Simulation summary

Calculations on rhombohedral RhMgCa2O6 in R-3, rhombohedral with PBEsol+DMFT yield a theoretical bandgap of 0.00 eV.
Calculations on CrTa4NbSi6 in P2/m with DFT-PBEsol yield a theoretical bandgap of 0.00 eV.
Calculations on N in C2/m (at 1 GPa) with GLLB-SC yield a theoretical bandgap of 10.96 eV. In the lab, N2 (Pa-3) shows an optical gap of 8.5 eV (film, 6 K, VUV absorption).
Calculations on rhombohedral MgPb3Se4 in R-3m, rhombohedral with mBJ yield a theoretical bandgap of 0.86 eV.